DFT results

Task: estimate the MN15 result for chalcopyrite MgSiP<sub>2</sub>.
Answer: computed band gap 3.18 eV
When it is measured, the band gap is 2.34 eV (chalcopyrite, UV-vis-NIR transmittance).

Task: estimate the DFT-HSE06 result for ordered Hg<sub>0.75</sub>Zn<sub>0.25</sub>Se<sub>0.25</sub>Te<sub>0.75</sub> (space group Pmm2) (+1.6% biaxial strain in the (001) plane).
Answer: computed band gap 0.29 eV

Q: What does DFT-HSE06 give for Ag1 Au4 In1 (space group C2/m) (+0.8% uniaxial strain along [001])?
A: The computed band gap is 0.00 eV.

Task: estimate the DFT-HSE06 result for Br4 Hg1 Li2 (space group I-42m) (at 1.5 GPa).
Answer: computed band gap 3.32 eV

Q: What does DFT-r2SCAN give for Al1 Ca2 Sn3 (space group Cm)?
A: The computed band gap is 0.00 eV.

Task: estimate the DFT (LDA) result for InAl2NAs2 (space group Cm).
Answer: computed band gap 0.00 eV

Task: estimate the DFT-HSE06 result for As2 Cd1 Sr2 (space group Cmc2<sub>1</sub>).
Answer: computed band gap 1.20 eV

Q: What does HSE06+D3(BJ) give for Au3 F2 S1 (space group Immm) (+1.6% uniaxial strain along [100])?
A: The computed band gap is 0.00 eV.